Calculations on Pb₃Sn₃S₄Se₂ in P3m1 (uniaxial strain ∥ [0001]: +2%) with B3PW91 yield a calculated lowest direct band-gap energy E_dir of 0.996 eV.

With HISS, we obtain for NaSrRhF6 in P312 a calculated lowest direct band-gap energy E_dir of 6.072 eV, a Voigt–Reuss–Hill shear modulus of 24.06 GPa, a Hill Young's modulus EH of 63.57 GPa, an elastic tensor component C11 of 88.51 GPa, an elastic tensor component C12 of 46.57 GPa and an elastic tensor component C13 of 48.34 GPa.

With LDA, we obtain for CsZnGaF₆ in P312 a calculated lowest direct band-gap energy E_dir of 4.821 eV.

With SCAN0, we obtain for ordered AlAs₀.₂₅Sb₀.₇₅ in P-4m2 a calculated lowest direct band-gap energy E_dir of 2.252 eV.

With HSE06, we obtain for ordered In₀.₂₅Al₀.₇₅N in Pm (in the GaAl₃N₄ lattice) a calculated lowest direct band-gap energy E_dir of 3.855 eV.

Calculations on GeBi₄Te₇ in P-3m1 (uniaxial strain ∥ [11-20]: -1.6%) with optB86b-vdW yield a calculated lowest direct band-gap energy E_dir of 0.418 eV. Measurements on unstrained GeBi4Te7 (layered, alternating Bi2Te3 quintuple and GeBi2Te4 septuple layers, PbBi4Te7 type, P-3m1) find a band gap of 0.17 eV (single crystal, 23 K, ARPES).

Calculations on CsYCdCl₆ in P312 with vdW-DF3-opt2 yield a calculated lowest direct band-gap energy E_dir of 3.952 eV.

Calculations on In2P2S2Te5Se in P1 (+0.5% uniaxial strain along [010]) with mTASK yield a calculated lowest direct band-gap energy E_dir of 1.681 eV.

Calculations on BeZnGe2Sb3P in P1 with GW (G0W0 from r2SCAN) yield a calculated lowest direct band-gap energy E_dir of 1.060 eV.

Calculations on bismuth selenochloride in Pmmn with LDA+SOC yield a calculated lowest direct band-gap energy E_dir of 1.248 eV.

With HSE06, we obtain for Fr₂CdH₄ in I4/mmm (+3.6% shear, axes [001] and [110]) a calculated lowest direct band-gap energy E_dir of 2.586 eV, a strain energy per atom of 0.487 meV atom⁻¹ and a shear stress τ of 0.206 GPa.

With HSE06, we obtain for KGeSb in P6₃mc a calculated lowest direct band-gap energy E_dir of 0.781 eV.

With r²SCAN, we obtain for ordered Si₁.₅Ge₁.₅N₄ in R-3m a calculated lowest direct band-gap energy E_dir of 3.359 eV.

Calculations on gamma-cesium lead triiodide in Pnma ((001) plane strained biaxially by +0.5%) with DD-RSH-CAM yield a calculated lowest direct band-gap energy E_dir of 3.877 eV.

Calculations on Pb₂Zn₃Se₃Te₂ in R3m (in the Cd₂Zn₃Se₃Te₂ lattice) with GGA-PBEsol yield a calculated lowest direct band-gap energy E_dir of 0.765 eV.

Calculations on zinc orthovanadate in P-1 with evGW0@r2SCAN yield a calculated lowest direct band-gap energy E_dir of 5.620 eV. As measured, Zn3V2O8 (Cmce) has a band gap of 2.96 eV (powder, UV-vis absorption edge with integrating sphere).

Calculations on AgCNS in C2/c (at 16 GPa) with r²SCAN yield a calculated lowest direct band-gap energy E_dir of 2.436 eV.

Calculations on PbSbNO₂ in Ima2 with revPBE0 yield a calculated lowest direct band-gap energy E_dir of 1.994 eV.

With DD-RSH-CAM, we obtain for ordered Cd₀.₇₅Zn₀.₂₅Se in Amm2 a calculated lowest direct band-gap energy E_dir of 1.986 eV.

Calculations on Ba₂WO₅ in Pnma with GGA-PBEsol yield a calculated lowest direct band-gap energy E_dir of 2.941 eV. In the lab, it shows a band gap of 3.9 eV (powder, UV-vis diffuse reflectance).

Calculations on scheelite-type rubidium pertechnetate with LDA yield a calculated lowest direct band-gap energy E_dir of 3.280 eV.

Calculations on ZnHfO₃ in R-3 with HSEsol yield a calculated lowest direct band-gap energy E_dir of 5.902 eV.

With evGW0@PBEsol, we obtain for YAuSe2 in C2/m a calculated lowest direct band-gap energy E_dir of 3.467 eV.

Calculations on Al₂In₂PAsSb₂ in Fmm2 with r²SCAN yield a calculated lowest direct band-gap energy E_dir of 0.623 eV.